First-principles data

Task: estimate the vdW-DF-cx result for sulfur incorporated on the carbon sublattice (S_{C}) in Ta₄CN (space group P-3m1) (1 out of 4).
Answer: near-Fermi-level density of states (DOS, window half-width ≈ 0.4 eV) 0.406 states/eV per atom

Task: estimate the DFT (r2SCAN) result for Sr₄H₃F₅ (space group P-43m).
Answer: average volume per atom 16.3 Å3/atom

Task: estimate the DFT (PBEsol) result for antimony incorporated on the germanium sublattice (Sb_{Ge}) (site 1 of 6) in Sn₅SiGe₆ (space group P3m1) (doped with 5.56% antimony).
Answer: a 4.254 Å, c 21.18 Å, average nearest-neighbor distance at the 4-coordinate dopant site 2.777 Å and ΔV/V (per-atom volumes) 1.484 %

Q: What does PBE0 give for Cd3Hg2S4Se (space group R3m)?
A: The calculated Eg is 1.54 eV.

Task: estimate the r²SCAN+D3(BJ) result for fluorine incorporated on the oxygen sublattice (F_{O}) (2-fold site) in Sr₂HfZrO₆ (space group I4/m) (1 out of 18).
Answer: substitution energy 1.62 eV

Q: What does PET-OMat-S+D3(BJ) (machine-learned potential) give for a neutral oxygen vacancy defect (Vac_{O}) (6-fold site) in A-type lanthanum sesquioxide (30-atom host supercell, La-rich regime)?
A: The formation enthalpy is 0.69 eV.

Task: estimate the DFT (PBEsol) result for the (110) facet of chalcopyrite InGaP₂ (slab thickness = 4.0 Å).
Answer: electron affinity 3.76 eV

Task: estimate the DFT (PBEsol) result for mercury(II) sulfate (space group Pmn2₁).
Answer: average volume per atom 12.8 Å3/atom
Experimentally, HgSO4 (Pmn21) has a volume of 12.65 Å³/atom (diffraction).

Q: What does DFT (r2SCAN) give for the (11-20) facet of Al₂PAs (space group R3m) (slab thickness = 9.9 Å)?
A: The electron affinity is 4.62 eV.

Q: What does DFT (r2SCAN) give for a neutral N interstitial in Th3Al2 (space group P4/mbm) (30-atom cell)?
A: The near-Fermi-level density of states (DOS, window half-width ≈ 0.4 eV) is 0.943 states/eV per atom.

Task: estimate the DFT (r2SCAN) result for the (110) facet of PbBi (space group P4/mmm) (slab thickness = 12.5 Å) (remark: doubtful: the k-mesh, or the interpolation on it, may be too coarse).
Answer: near-Fermi-level density of states (DOS, window half-width ≈ 0.2 eV) 0.588 states/eV per atom

Task: estimate the vdW-DF-cx result for a neutral hafnium vacancy defect (Vac_{Hf}) (site 2 of 3) in Hf₃ZrC₂N₂ (space group Pmm2) (32-atom supercell).
Answer: near-Fermi-level density of states (DOS, window half-width ≈ 0.4 eV) 0.165 states/eV per atom

Q: What does DFT (r2SCAN) give for magnesium incorporated on the sodium sublattice (Mg_{Na}) (site 3 of 4) in sodium ferrate(IV) (space group P-1) (doped with 6.25% magnesium)?
A: The a is 5.731 Å, the lattice parameter b is 5.632 Å, the c is 8.181 Å, the average nearest-neighbor distance at the 5-coordinate dopant site is 2.095 Å and the ΔV/V (per-atom volumes) is -1.124 %.

Q: What does PBE+D3(BJ) give for a sheet of W2MoS5Te (space group Cm) (2 layers) (remark: doubtful)?
A: The electron effective mass m* is 0.85 m0.

Task: estimate the PET-MAD-S 1.6 (machine-learned potential) result for a neutral silicon vacancy defect (Vac_{Si}) (next to 4 Si) in CSi₃ (space group P-4m2) (32-atom host supercell, Si-rich regime).
Answer: formation enthalpy -1.06 eV

Task: estimate the HSE03 result for the (10-10) facet of Pb₃S₂Se (space group P-3m1) (slab thickness = 11.0 Å).
Answer: calculated Eg 1.15 eV